First-principles data

intermetallic Zr2Nb [C2/m] was studied in r2SCAN, where its 11 component of the elastic stiffness tensor in Voigt notation equals 148 GPa, its 12 component of the elastic stiffness tensor in Voigt notation equals 90.3 GPa, its 13 component of the elastic stiffness tensor in Voigt notation equals 86.6 GPa, its 22 component of the elastic stiffness tensor in Voigt notation equals 146 GPa, its 23 component of the elastic stiffness tensor in Voigt notation equals 75.1 GPa and its 33 component of the elastic stiffness tensor in Voigt notation equals 155 GPa. Within r2SCAN, VPd5As [P4/mmm] is found to have a 11 component of the elastic stiffness tensor in Voigt notation of 232 GPa, a 12 component of the elastic stiffness tensor in Voigt notation of 145 GPa, a 13 component of the elastic stiffness tensor in Voigt notation of 130 GPa, a 33 component of the elastic stiffness tensor in Voigt notation of 236 GPa, a 44 component of the elastic stiffness tensor in Voigt notation of 69.3 GPa and a 66 component of the elastic stiffness tensor in Voigt notation of 82.9 GPa. C38H30S2 [P-1] was studied in r2SCAN+rVV10, where its 11 component of the elastic stiffness tensor in Voigt notation equals 15.5 GPa, its 12 component of the elastic stiffness tensor in Voigt notation equals 5.6 GPa, its 13 component of the elastic stiffness tensor in Voigt notation equals 9.7 GPa, its 22 component of the elastic stiffness tensor in Voigt notation equals 26.0 GPa, its 23 component of the elastic stiffness tensor in Voigt notation equals 8.1 GPa and its 33 component of the elastic stiffness tensor in Voigt notation equals 28.1 GPa. Within r2SCAN+rVV10, rhombohedral bismuth telluride is found to have a 11 component of the elastic stiffness tensor in Voigt notation of 70.1 GPa, a 12 component of the elastic stiffness tensor in Voigt notation of 18.8 GPa, a 13 component of the elastic stiffness tensor in Voigt notation of 18.5 GPa, a 33 component of the elastic stiffness tensor in Voigt notation of 32.2 GPa, a 44 component of the elastic stiffness tensor in Voigt notation of 19.5 GPa and a 14 component of the elastic stiffness tensor in Voigt notation of -10.2 GPa. In the lab, it shows a C11 of 68.47 GPa (single crystal, 300 K), a C12 of 21.8 GPa (280 K, ultrasound), a C13 of 27.04 GPa (single crystal, 300 K, sound velocity), a C33 of 52 GPa (Brillouin scattering near the c axis) and a C44 of 27.4 GPa (at room temperature, on a single crystal). mercury niobium fluoride (Hg3NbF6) [P-31m] was studied in r2SCAN+rVV10, where its 11 component of the elastic stiffness tensor in Voigt notation equals 64.2 GPa, its 12 component of the elastic stiffness tensor in Voigt notation equals 40.4 GPa, its 13 component of the elastic stiffness tensor in Voigt notation equals 10.4 GPa, its 33 component of the elastic stiffness tensor in Voigt notation equals 108 GPa, its 44 component of the elastic stiffness tensor in Voigt notation equals 0.0 GPa and its 15 component of the elastic stiffness tensor in Voigt notation equals 1.9 GPa. Within r2SCAN+rVV10, hafnium disulfide [R-3m] is found to have a 11 component of the elastic stiffness tensor in Voigt notation of 151 GPa, a 12 component of the elastic stiffness tensor in Voigt notation of 29.1 GPa, a 13 component of the elastic stiffness tensor in Voigt notation of 8.8 GPa, a 33 component of the elastic stiffness tensor in Voigt notation of 34.9 GPa, a 44 component of the elastic stiffness tensor in Voigt notation of 6.2 GPa and a 14 component of the elastic stiffness tensor in Voigt notation of -0.1 GPa. lead magnesium rhenium oxide (Pb2MgReO6) [Fm-3m] was studied in r2SCAN, where its 11 component of the elastic stiffness tensor in Voigt notation equals 219 GPa, its 12 component of the elastic stiffness tensor in Voigt notation equals 109 GPa and its 44 component of the elastic stiffness tensor in Voigt notation equals 73.7 GPa. MgMnAsO6 [P-31c] was studied in r2SCAN+U, where its 11 component of the elastic stiffness tensor in Voigt notation equals 329 GPa, its 12 component of the elastic stiffness tensor in Voigt notation equals 135 GPa, its 13 component of the elastic stiffness tensor in Voigt notation equals 83.6 GPa, its 33 component of the elastic stiffness tensor in Voigt notation equals 172 GPa, its 44 component of the elastic stiffness tensor in Voigt notation equals 49.2 GPa and its 15 component of the elastic stiffness tensor in Voigt notation equals -9.0 GPa. magnesium gallium chromium oxide (MgGaCrO4) [P4122] was studied in r2SCAN+U, where its 11 component of the elastic stiffness tensor in Voigt notation equals 317 GPa, its 12 component of the elastic stiffness tensor in Voigt notation equals 93.9 GPa, its 13 component of the elastic stiffness tensor in Voigt notation equals 150 GPa, its 33 component of the elastic stiffness tensor in Voigt notation equals 253 GPa, its 44 component of the elastic stiffness tensor in Voigt notation equals 109 GPa and its 66 component of the elastic stiffness tensor in Voigt notation equals 53.9 GPa. Within r2SCAN, intermetallic TiIrZnAl [F-43m] is found to have a 11 component of the elastic stiffness tensor in Voigt notation of 204 GPa, a 12 component of the elastic stiffness tensor in Voigt notation of 175 GPa and a 44 component of the elastic stiffness tensor in Voigt notation of 121 GPa. Within r2SCAN, CaMgSi2O6 [C2/c] is found to have a 11 component of the elastic stiffness tensor in Voigt notation of 158 GPa, a 12 component of the elastic stiffness tensor in Voigt notation of 75.6 GPa, a 13 component of the elastic stiffness tensor in Voigt notation of 58.8 GPa, a 22 component of the elastic stiffness tensor in Voigt notation of 100 GPa, a 23 component of the elastic stiffness tensor in Voigt notation of 30.2 GPa and a 33 component of the elastic stiffness tensor in Voigt notation of 171 GPa. Ru2AuAl3 [Cmmm] was studied in r2SCAN, where its 44 component of the elastic stiffness tensor in Voigt notation equals 114 GPa, its 55 component of the elastic stiffness tensor in Voigt notation equals 116 GPa and its 66 component of the elastic stiffness tensor in Voigt notation equals 123 GPa. CaMn2PN [Cmcm] was studied in r2SCAN, where its 44 component of the elastic stiffness tensor in Voigt notation equals 82.7 GPa, its 55 component of the elastic stiffness tensor in Voigt notation equals 73.2 GPa and its 66 component of the elastic stiffness tensor in Voigt notation equals 59.3 GPa. intermetallic V3W3Mo [P-1] was studied in r2SCAN, where its 11 component of the elastic stiffness tensor in Voigt notation equals 382 GPa, its 12 component of the elastic stiffness tensor in Voigt notation equals 185 GPa, its 13 component of the elastic stiffness tensor in Voigt notation equals 199 GPa, its 22 component of the elastic stiffness tensor in Voigt notation equals 377 GPa, its 23 component of the elastic stiffness tensor in Voigt notation equals 215 GPa and its 33 component of the elastic stiffness tensor in Voigt notation equals 363 GPa. Ag3IrF7 [Cm] was studied in r2SCAN, where its 44 component of the elastic stiffness tensor in Voigt notation equals 15.5 GPa, its 55 component of the elastic stiffness tensor in Voigt notation equals 16.1 GPa, its 66 component of the elastic stiffness tensor in Voigt notation equals 13.4 GPa, its 15 component of the elastic stiffness tensor in Voigt notation equals 3.5 GPa, its 25 component of the elastic stiffness tensor in Voigt notation equals -4.1 GPa and its 35 component of the elastic stiffness tensor in Voigt notation equals -2.6 GPa. C2H6N4O [P21/c] was studied in r2SCAN+rVV10, where its 11 component of the elastic stiffness tensor in Voigt notation equals 17.3 GPa, its 12 component of the elastic stiffness tensor in Voigt notation equals 11.3 GPa, its 13 component of the elastic stiffness tensor in Voigt notation equals 18.0 GPa, its 22 component of the elastic stiffness tensor in Voigt notation equals 42.9 GPa, its 23 component of the elastic stiffness tensor in Voigt notation equals 24.8 GPa and its 33 component of the elastic stiffness tensor in Voigt notation equals 45.6 GPa. Within r2SCAN, intermetallic Y8Zn2In [C2/m] is found to have a 11 component of the elastic stiffness tensor in Voigt notation of 104 GPa, a 12 component of the elastic stiffness tensor in Voigt notation of 27.3 GPa, a 13 component of the elastic stiffness tensor in Voigt notation of 22.9 GPa, a 22 component of the elastic stiffness tensor in Voigt notation of 88.6 GPa, a 23 component of the elastic stiffness tensor in Voigt notation of 23.2 GPa and a 33 component of the elastic stiffness tensor in Voigt notation of 101 GPa. Within r2SCAN+U, strontium nickel fluoride (SrNiF4) [Cmc21] is found to have a 11 component of the elastic stiffness tensor in Voigt notation of 193 GPa, a 12 component of the elastic stiffness tensor in Voigt notation of 45.9 GPa, a 13 component of the elastic stiffness tensor in Voigt notation of 69.9 GPa, a 22 component of the elastic stiffness tensor in Voigt notation of 94.1 GPa, a 23 component of the elastic stiffness tensor in Voigt notation of 49.8 GPa and a 33 component of the elastic stiffness tensor in Voigt notation of 108 GPa. Within r2SCAN, ordered Mg0.5Hg0.5O [R-3m] is found to have a 11 component of the elastic stiffness tensor in Voigt notation of 154 GPa, a 12 component of the elastic stiffness tensor in Voigt notation of 49.8 GPa, a 13 component of the elastic stiffness tensor in Voigt notation of 55.2 GPa, a 33 component of the elastic stiffness tensor in Voigt notation of 433 GPa, a 44 component of the elastic stiffness tensor in Voigt notation of 3.7 GPa and a 14 component of the elastic stiffness tensor in Voigt notation of 1.5 GPa. La2Pd2Au3 [C2/m] was studied in r2SCAN, where its 44 component of the elastic stiffness tensor in Voigt notation equals 42.6 GPa, its 55 component of the elastic stiffness tensor in Voigt notation equals 24.5 GPa, its 66 component of the elastic stiffness tensor in Voigt notation equals 28.1 GPa, its 15 component of the elastic stiffness tensor in Voigt notation equals -13.5 GPa, its 25 component of the elastic stiffness tensor in Voigt notation equals 4.3 GPa and its 35 component of the elastic stiffness tensor in Voigt notation equals 1.8 GPa. C9H9NO3S [P-1] was studied in r2SCAN+rVV10, where its 45 component of the elastic stiffness tensor in Voigt notation equals 1.2 GPa, its 46 component of the elastic stiffness tensor in Voigt notation equals -0.2 GPa and its 56 component of the elastic stiffness tensor in Voigt notation equals 0.5 GPa. NaYP2S6 [P-1] was studied in r2SCAN, where its 44 component of the elastic stiffness tensor in Voigt notation equals 23.0 GPa, its 55 component of the elastic stiffness tensor in Voigt notation equals 14.7 GPa, its 66 component of the elastic stiffness tensor in Voigt notation equals 13.7 GPa, its 14 component of the elastic stiffness tensor in Voigt notation equals -3.4 GPa, its 15 component of the elastic stiffness tensor in Voigt notation equals 2.7 GPa and its 16 component of the elastic stiffness tensor in Voigt notation equals -2.1 GPa. calcium gallium germanide (Ca3Ga4Ge2) [C2/m] was studied in r2SCAN, where its 44 component of the elastic stiffness tensor in Voigt notation equals 45.0 GPa, its 55 component of the elastic stiffness tensor in Voigt notation equals 43.2 GPa, its 66 component of the elastic stiffness tensor in Voigt notation equals 44.7 GPa, its 15 component of the elastic stiffness tensor in Voigt notation equals -11.8 GPa, its 25 component of the elastic stiffness tensor in Voigt notation equals -11.6 GPa and its 35 component of the elastic stiffness tensor in Voigt notation equals -23.0 GPa. marcasite-type ruthenium diarsenide [Pnnm] was studied in r2SCAN, where its 11 component of the elastic stiffness tensor in Voigt notation equals 329 GPa, its 12 component of the elastic stiffness tensor in Voigt notation equals 101 GPa, its 13 component of the elastic stiffness tensor in Voigt notation equals 107 GPa, its 22 component of the elastic stiffness tensor in Voigt notation equals 397 GPa, its 23 component of the elastic stiffness tensor in Voigt notation equals 41.9 GPa and its 33 component of the elastic stiffness tensor in Voigt notation equals 266 GPa. Within r2SCAN, lanthanum copper germanide (La2CuGe3) [Fmmm] is found to have a 11 component of the elastic stiffness tensor in Voigt notation of 167 GPa, a 12 component of the elastic stiffness tensor in Voigt notation of 49.4 GPa, a 13 component of the elastic stiffness tensor in Voigt notation of 47.1 GPa, a 22 component of the elastic stiffness tensor in Voigt notation of 126 GPa, a 23 component of the elastic stiffness tensor in Voigt notation of 45.7 GPa and a 33 component of the elastic stiffness tensor in Voigt notation of 177 GPa. WMo3 [Cm] was studied in r2SCAN, where its 11 component of the elastic stiffness tensor in Voigt notation equals 458 GPa, its 12 component of the elastic stiffness tensor in Voigt notation equals 225 GPa, its 13 component of the elastic stiffness tensor in Voigt notation equals 167 GPa, its 22 component of the elastic stiffness tensor in Voigt notation equals 459 GPa, its 23 component of the elastic stiffness tensor in Voigt notation equals 167 GPa and its 33 component of the elastic stiffness tensor in Voigt notation equals 519 GPa. intermetallic Ba2SrMg3 [P4/mmm] was studied in r2SCAN, where its 11 component of the elastic stiffness tensor in Voigt notation equals 24.8 GPa, its 12 component of the elastic stiffness tensor in Voigt notation equals 14.6 GPa, its 13 component of the elastic stiffness tensor in Voigt notation equals 14.0 GPa, its 33 component of the elastic stiffness tensor in Voigt notation equals 26.1 GPa, its 44 component of the elastic stiffness tensor in Voigt notation equals 18.2 GPa and its 66 component of the elastic stiffness tensor in Voigt notation equals 20.0 GPa. HfTaO3N [P21] was studied in r2SCAN, where its 11 component of the elastic stiffness tensor in Voigt notation equals 390 GPa, its 12 component of the elastic stiffness tensor in Voigt notation equals 170 GPa, its 13 component of the elastic stiffness tensor in Voigt notation equals 130 GPa, its 22 component of the elastic stiffness tensor in Voigt notation equals 475 GPa, its 23 component of the elastic stiffness tensor in Voigt notation equals 163 GPa and its 33 component of the elastic stiffness tensor in Voigt notation equals 402 GPa. Within r2SCAN, manganese tin sulfide (MnSnS2) [R-3m] is found to have a 11 component of the elastic stiffness tensor in Voigt notation of 92.6 GPa, a 12 component of the elastic stiffness tensor in Voigt notation of 42.7 GPa, a 13 component of the elastic stiffness tensor in Voigt notation of 31.1 GPa, a 33 component of the elastic stiffness tensor in Voigt notation of 164 GPa, a 44 component of the elastic stiffness tensor in Voigt notation of 7.3 GPa and a 14 component of the elastic stiffness tensor in Voigt notation of 5.3 GPa. UB4O8 [C2/c] was studied in r2SCAN+U, where its 46 component of the elastic stiffness tensor in Voigt notation equals 13.6 GPa. BaRh2AsP [I4mm] was studied in r2SCAN, where its 11 component of the elastic stiffness tensor in Voigt notation equals 166 GPa, its 12 component of the elastic stiffness tensor in Voigt notation equals 61.3 GPa, its 13 component of the elastic stiffness tensor in Voigt notation equals 60.2 GPa, its 33 component of the elastic stiffness tensor in Voigt notation equals 112 GPa, its 44 component of the elastic stiffness tensor in Voigt notation equals 36.5 GPa and its 66 component of the elastic stiffness tensor in Voigt notation equals 82.0 GPa. Within r2SCAN, calcium zinc germanide (CaZn11Ge) [C2/m] is found to have a 44 component of the elastic stiffness tensor in Voigt notation of 55.6 GPa, a 55 component of the elastic stiffness tensor in Voigt notation of 43.5 GPa, a 66 component of the elastic stiffness tensor in Voigt notation of 40.9 GPa, a 15 component of the elastic stiffness tensor in Voigt notation of -4.6 GPa, a 25 component of the elastic stiffness tensor in Voigt notation of 5.8 GPa and a 35 component of the elastic stiffness tensor in Voigt notation of -5.2 GPa.